Computed values

MgMoO4 (I41/a) | HSE | formation energy -2.26 eV/atom; vs lab value: MgMoO4 (C2/m): formation enthalpy = -1400 kJ/mol (298 K, Kubaschewski's thermochemical tables)
NbAsP (P2/c) | r²SCAN | lattice constant a 7.693 Å | lattice constant b 6.720 Å | lattice constant c 9.117 Å | density 6.427 g/cm³ | mean distance to the nearest neighbour 2.523 Å | β of the conventional cell 119.3 °